Calculated properties

BaCO3 [Pnma, No. 62] / SevenNet-l3i5 (machine-learned potential) / volume: 18 Å³ per atom; vs measured: volume = 15.19 Å³/atom (diffraction)
B1 LaN / PBEsol / volume: 18 Å³ per atom; vs measured: volume = 18.50 Å³/atom (diffraction)
BN [P-6m2, No. 187] / LDA / volume: 8 Å³ per atom; vs measured: BN (F-43m): volume = 5.91 Å³/atom (diffraction)
Hf2O8VZr [Cmmm, No. 65] / PET-OMat-S (machine-learned potential) / volume: 12 Å³ per atom
rock salt IRb [Fm-3m, No. 225] / PBEsol / volume: 48 Å³ per atom; vs measured: volume = 49.47 Å³/atom (diffraction)
Mo4SSe7 [Cm, No. 8], 1 GPa / PET-OMAD-S+D3(BJ) (machine-learned potential) / volume: 18 Å³ per atom
α-AlLiO2 [R-3m, No. 166] / r2SCAN / volume: 8 Å³ per atom; vs measured: AlLiO2 (P41212): volume = 10.52 Å³/atom (diffraction)
GeN2Zn [P3m1, No. 156] / PET-OMat-S (machine-learned potential) / volume: 12 Å³ per atom; vs measured: GeN2Zn (Pna21): volume = 11.40 Å³/atom (diffraction)